First-principles data

Q: What does r2SCAN0 give for Cd₂ZnSe₃ in I-4m2, #119 (at 1.5 GPa)?
A: The computed band gap is 2.7 eV.
Measurements on Cd2ZnSe3 (alloy, P63mc) at ambient pressure find a band gap of 1.99 eV (295 K, photoluminescence).

Task: estimate the DFT-HSE06 result for Co₃Si in P6₃/mmc, #194 (-1.2% uniaxial strain along [0001]).
Answer: computed band gap 0.0 eV
In experiments on unstrained Co3Si (phase not stated), the band gap is 0 eV (metallic, no gap).

Q: What does DFT-PBEsol give for Na₇SbO₆ in R3, #146?
A: The computed band gap is 1.9 eV.

Q: What does revTPSS give for NbFe2In in Fm-3m (+1% biaxial strain in the (110) plane)?
A: The computed band gap is 0.0 eV.

Task: estimate the DFT-HSE06 result for BaMg₂N₂ in P-3m1, #164.
Answer: computed band gap 1.9 eV

Task: estimate the DSH result for Ga₂AlP₃ in P3m1, #156 (on the lattice of Ga2AlAs3).
Answer: computed band gap 2.1 eV

Task: estimate the rev-vdW-DF2 result for In2AlBN4 in I-4 (+2% uniaxial strain along [110], other dimensions held).
Answer: computed band gap 1.3 eV

Task: estimate the DFT-HSE06 result for Sr2LaBiO6 in R-3.
Answer: computed band gap 3.9 eV

Task: estimate the WC result for AuCu₃Zn₄ in P4/mmm, #123.
Answer: computed band gap 0.0 eV

Q: What does DFT-r2SCAN give for Si₃CSn₂ in Imm2, #44?
A: The computed band gap is 0.0 eV.

Task: estimate the AK13 result for Cs₄AuCuAs₂ in C2/m, #12 (at 8 GPa).
Answer: computed band gap 1.3 eV

Task: estimate the DFT-HSE06 result for BaBePH in P3m1, #156.
Answer: computed band gap 2.1 eV

Task: estimate the MS-B86bl result for Pb₄Se₂STe in Cm, #8 (+1% uniaxial strain along [001]).
Answer: computed band gap 0.5 eV

Q: What does DD-r2SCANH give for Sr₂Ca₄TeSe₅ in C2, #5 (+2.25% shear strain between [100] and [010])?
A: The computed band gap is 3.5 eV.

Task: estimate the DFT (LDA) result for SrCo₂Al₉ in P6/mmm, #191.
Answer: computed band gap 0.0 eV
In experiments on it, the band gap is 0 eV (a metal, no gap).

Task: estimate the HISS result for Nb2V2CN3 in Pm.
Answer: computed band gap 0.0 eV

Q: What does HSE06+D3(BJ) give for Sr₂H₄SeS₃ in Cm, #8 (-3% uniaxial strain along [001])?
A: The computed band gap is 4.1 eV.

Q: What does DFT (LDA) give for InGa₂Al₃Sb₆ in P3m1, #156 (-2% biaxial strain in the (11-20) plane) (remark: doubtful: the gap is so narrow that the bands may be crossed or inverted)?
A: The computed band gap is 0.1 eV.

Task: estimate the DFT-HSE06 result for MnSiO3 in R-3 (+1.6% biaxial strain in the (0001) plane, other dimensions held).
Answer: computed band gap 5.1 eV

Task: estimate the DFT-PBEsol result for Sn₇Si₅C₂ in R3m, #160.
Answer: computed band gap 0.0 eV

Q: What does WC give for CsLiPdF6 in P312?
A: The computed band gap is 2.3 eV.

Q: What does DFT-HSE06 give for Sc₂InN₃ in Immm, #71 (+1.6% biaxial strain in the (010) plane)?
A: The computed band gap is 2.2 eV.

Task: estimate the DFT-PBEsol result for ZnO in P4₂/mnm, #136 (+1.6% uniaxial strain along [001]).
Answer: computed band gap 0.8 eV
When unstrained ZnO (phase not stated) is measured, the band gap is 3.2 eV (probably optical gap).

Task: estimate the DFT-r2SCAN result for Al₄NP₃ in Amm2, #38 (at 8 GPa).
Answer: computed band gap 0.0 eV